Simulation summary

crystal & space group & case & theory & remark & result & lab value \\
\hline
Nb1 O4 W1 & P$\bar{6}$m2, no. 187 & (0001) plane strained biaxially by -2% & PBE+D3(BJ) & doubtful & energy relative to the unstrained cell 19.48 meV/atom & - \\
Co2 Fe3 Ni1 & P$\bar{3}$m1, no. 164 & - & PBEsol & - & density 8.595 g/cm³; mean distance to the nearest neighbour 2.424 Å; lattice constant a 3.972 Å; lattice constant c 4.865 Å; mean distance from the Ni site to its 14 nearest neighbours 2.592 Å & - \\
SnGeSi2O8 & Pm & - & SevenNet-l3i5 (machine-learned potential) & - & bulk modulus 234 GPa & - \\
FeOCl-type titanium nitride bromide & - & -4.5% uniaxial deformation along [001] & HSE06 & - & calculated smallest direct gap 1.550 eV & - \\
normal spinel cobalt gallate & - & - & PBEsol & doubtful: it includes the strain energy of another functional's geometry & formation energy -1.57 eV/atom & - \\
As1 Au1 I1 P1 & Pmm2, no. 25 & - & PBEsol & doubtful & volume 23.0 Å³/atom & - \\
N3 Ta2 V1 & P$\bar{6}$, no. 174 & (0001) plane strained biaxially by -0.75% & LAK & doubtful & density of states within about 0.2 eV of the Fermi level 0.159 states/eV per atom & - \\
Al1 As3 Ga2 & P3m1, no. 156 & - & PBE & - & density 4.574 g/cm³; mean distance to the nearest neighbour 2.484 Å; lattice constant a 4.062 Å; lattice constant c 9.940 Å; mean distance from the Ga site to its 4 nearest neighbours 2.489 Å & - \\
S1 Se1 V1 & P$\bar{6}$m2, no. 187 & ISPIN = 1 & vdW-DF-cx & - & density of states within about 0.2 eV of the Fermi level 1.030 states/eV per atom; energy relative to the ferromagnetic start 21.61 meV per V atom & - \\
FeO & Fm-3m & started as I4/mmm & SCAN & - & magnetic moment 2.00 μB/atom & - \\
cubic BAs & F-43m & +3.38% shear strain between [110] and [001] & r²SCAN & - & calculated band gap 1.20 eV & unstrained BAs (F-43m): band gap 1.8 eV (approximate value) \\
Mg1 Pb1 Se1 Te1 & R3m, no. 160 & - & MACE-MPA-0 (machine-learned potential) & without LO-TO splitting & highest zone-center phonon 190 cm-1 & - \\
W2Re & Fmmm & -1% biaxial strain in the (001) plane & EAM (force field) & - & volume 14.7 Å³/atom & - \\
Pb4 Se5 Sn1 & I4/mmm, no. 139 & +3% (001) biaxial strain, out-of-plane dimension fixed & PBE & doubtful: the gap is so narrow that the bands may be crossed or inverted & calculated band gap 0.06 eV & - \\
ordered Ta$_{0.5}$Nb$_{0.5}$Al$_{3}$ & C2/m, no. 12 & +1.6% uniaxial deformation along [001] & r²SCAN & - & volume 15.8 Å³/atom & - \\
LuTe2 & P4/nmm & - & PBEsol & - & density of states within about 0.2 eV of the Fermi level 0.172 states/eV per atom & - \\
O6 Si2 Ti1 & C222, no. 21 & at 12 gigapascals & LDA & doubtful & hole mass (harmonic mean over directions) 1.892 m_e & - \\
Hg3 S2 Se1 & P$\bar{3}$m1, no. 164 & at the lattice parameters of Pb$_{3}$S$_{2}$Se & PBE & - & density of states within about 0.2 eV of the Fermi level 0.576 states/eV per atom & - \\
AgCu2Ge & Pm & - & LAK & - & density of states within about 0.2 eV of the Fermi level 0.249 states/eV per atom & - \\
6H-carborundum & P6$_{3}$mc, no. 186 & (0001) plane strained biaxially by +1% & PBEsol & - & volume 10.5 Å³/atom & unstrained SiC (6-layer polytype, P63mc): volume 10.36 Å³/atom (diffraction) \\
Cl1 H2 Na1 O1 & Cmcm, no. 63 & - & HSE06@PBE & - & calculated smallest direct gap 6.645 eV & - \\
half-Heusler ScNiBi & - & - & PBE & without LO-TO splitting & highest zone-center phonon 213 cm-1 & - \\
AlGaPAs & Pmc21 & at 2 GPa & PBEsol & - & calculated smallest direct gap 1.235 eV & - \\
O6 Sb1 V2 & P4$_{2}$nm, no. 102 & - & PBE+U & - & lattice constant a 4.625 Å; lattice constant c 9.337 Å & - \\
Fe1 Li1 Nb2 O6 & Pmm2, no. 25 & at 8 gigapascals & PBEsol & - & density of states within about 0.2 eV of the Fermi level 0.393 states/eV per atom; spin polarisation near the Fermi level -88.02 %; largest spin moment on one atom 3.182 μB & - \\
In1 N3 Sc1 Y1 & I4mm, no. 107 & (100) plane strained biaxially by -2% & PBEsol & - & hole mass (harmonic mean over directions) 0.404 m_e; energy relative to the unstrained cell 12.50 meV/atom; mean in-plane stress, positive in tension -8.068 GPa & - \\
HfZr2NbO8 & P-4m2 & - & vdW-DF-C09 & doubtful & density of states within about 0.4 eV of the Fermi level 0.251 states/eV per atom & - \\
SnF4 & I4/mmm & - & HSEsol & - & calculated smallest direct gap 5.283 eV & - \\
Ti$_{3}$C$_{2}$Si MAX phase & - & - & r²SCAN & - & density of states within about 0.4 eV of the Fermi level 0.304 states/eV per atom & - \\
Ba2 La1 O6 Ta1 & C2/m, no. 12 & - & RPBE & doubtful & electron effective mass 0.78 m_e & - \\
MAX-phase Ti$_{2}$CGe & - & - & r²SCAN & - & volume 13.3 Å³/atom & - \\
Hg1 Ti3 & Pm$\bar{3}$m, no. 221 & - & PET-OMAD-S (machine-learned potential) & - & volume 16.9 Å³/atom & volume 18.07 Å³/atom (diffraction) \\